zinc-blende HgSe / MS2 / V/N: 29.3 Å³ per atom; vs expt.: volume 28.07 Å³/atom (diffraction)
Ti6AlSiC4 (P-6m2), +2% biaxial strain in the (0001) plane / DFT-PBEsol / V/N: 12.4 Å³ per atom
CaPbF4 (P4/mmm) / rSCAN / calculated band gap E_g: 4.82 eV
ZrSi5N8 (I-4, no. 82) / GLLB-SC / reciprocal of the direction-averaged inverse hole effective mass: 2.407 m_e
Co3Cu3Cd2N2 (P-4m2, no. 115) / DFT-r2SCAN (remark: doubtful) / V/N: 11.6 Å³ per atom
TbLaTe6, sheet, biaxial in-plane strain ε = +1.6% / DFT-r2SCAN / net magnetic moment μ: 0.75 μB/atom
Se5S (P1, no. 1), uniaxial strain ε = +1% along [001] / r2SCAN+D3(BJ) / V/N: 26.8 Å³ per atom
Hf4C3N (Pm-3m, no. 221) / DFT-PBEsol / average DOS within approximately ±0.2 eV of the Fermi level: 0.179 states/eV per atom
C36 TiCo2 (P6_3/mmc, no. 194), uniaxial strain ε = -2% along [0001] / DFT-PBEsol / average DOS within approximately ±0.4 eV of the Fermi level: 1.349 states/eV per atom / spin polarization ratio near the Fermi energy: -10.27 % / largest local magnetic moment (spin contribution): 0.479 Bohr magnetons / strain energy E_s: 4.847 meV per atom / uniaxial stress σ (positive in tension): -6.771 GPa
Ge3As4 (P31c, no. 159) / DFT-r2SCAN / calculated band gap E_g: 0.30 eV
In2GaP3 (P3m1, no. 156), +2% biaxial strain parallel to (0001) / MACE-MPA-0 (machine-learned potential) / V/N: 25.5 Å³ per atom
Hf2ZrSe6, sheet / HSE06@PBE / VBM depth below vacuum: 5.86 eV